We ran optB88-vdW on Mo4AuC2As (P-6m2) and found that its calculated VBM–CBM gap is 0.00 eV.

We ran TM on Sr2ZnTe2F2 (P-4m2, no. 115) (+3.6% (100) biaxial strain, out-of-plane dimension fixed) (remark: doubtful: the cell may not be fully relaxed) and found that its calculated VBM–CBM gap is 1.56 eV.

We ran DFT-HSE06 on Ge3Si2C (I-4m2) (+0.5% biaxial strain in the (001) plane) (remark: doubtful) and found that its calculated VBM–CBM gap is 0.22 eV.

We ran DFT-HSE06 on ZnSnS3 (R-3) and found that its calculated VBM–CBM gap is 2.18 eV.

When Y2Mn2FeCoGe4 (C222, no. 21) is calculated with DFT-r2SCAN, the calculated VBM–CBM gap is 0.00 eV.

When FeCo5 (P-62m, no. 189) is calculated with HISS (remark: doubtful: the cell isn't fully relaxed), the calculated VBM–CBM gap is 0.00 eV.

Measurements on unstrained NaSn0.5Mn0.5S2 (alloy, trigonal, R-3m) find a band gap of 0.7 eV. We ran r²SCAN+rVV10 on Na2MnSnS4 (I-4, no. 82) ((001)-plane biaxial strain: +2%) (remark: doubtful: it relaxed to a cell whose proportions differ from the given one's by over 8%) and found that its calculated VBM–CBM gap is 1.82 eV.

When SrMg2TeO6 (R-3) (at 2.5 GPa) is calculated with DD-RSH-CAM, the calculated VBM–CBM gap is 7.12 eV.

As measured, Mg3CdTe4 (alloy, F-43m) has a band gap of 2.8 eV (film). We ran DFT (LDA) on Mg3CdTe4 (P-43m) (at 4 GPa) and found that its calculated VBM–CBM gap is 1.91 eV.

When InTi2AlSb4 (R3m) is calculated with DFT-HSE06, the calculated VBM–CBM gap is 0.00 eV.

When ZnCd5S4Se2 (Cm) is calculated with DFT-HSE06, the calculated VBM–CBM gap is 1.94 eV.

We ran rVV10 on Fr4ZnP2 (R-3m, no. 166) (remark: doubtful: the gap is so narrow that the bands may be crossed or inverted) and found that its calculated VBM–CBM gap is 0.08 eV.

Experiment gives Bi2S3 (Pnma) a band gap of 1.26 eV (orthorhombic, indirect). We ran HSE06+D3(BJ) on stibnite-type Bi2S3 and found that its calculated VBM–CBM gap is 2.04 eV.

We ran DFT-HSE06 on Tl3PS3 (R3m, no. 160) and found that its calculated VBM–CBM gap is 1.29 eV.

We ran r²SCAN0 on Ag2Cu2TiTe4 (I-42m) (+1.5% biaxial strain in the (001) plane, other dimensions held) and found that its calculated VBM–CBM gap is 2.45 eV.

We ran DFT-HSE06 on LiAgRuH6 (P-6m2, no. 187) (at the lattice parameters of LiInRuH6) and found that its calculated VBM–CBM gap is 0.00 eV.

We ran DFT-HSE06 on Hf2BSe MAX phase and found that its calculated VBM–CBM gap is 0.00 eV.

We ran DD-r²SCANH on Li2InGaSe4 (I-4, no. 82) (at the lattice parameters of Li2InGaS4) and found that its calculated VBM–CBM gap is 3.82 eV.

When ordered Sn0.25Si0.75 (Pmma, no. 51) (-3% [001] uniaxial strain, lateral dimensions fixed) is calculated with DFT-HSE06, the calculated VBM–CBM gap is 0.00 eV.

We ran DFT-r2SCAN on Sc2ZrPdPt2 (C2/c) and found that its calculated VBM–CBM gap is 0.00 eV.

We ran DFT-HSE06 on PtAgCu2 (Fm-3m, no. 225) and found that its calculated VBM–CBM gap is 0.00 eV.

When unstrained BiSeBr (Pnma) is measured, the optical gap is 1.54 eV (light polarised E perpendicular to c). We ran B3LYP on BiSeBr (P21/m, no. 11) (strained +1.12% in shear between [010] and [100]) and found that its calculated VBM–CBM gap is 2.30 eV.

When In3Al2As3Sb2 (R3m, no. 160) is calculated with DFT-HSE06, the calculated VBM–CBM gap is 0.20 eV.

We ran DFT (LDA) on In2Ga2S3Se (Cm, no. 8) and found that its calculated VBM–CBM gap is 0.76 eV.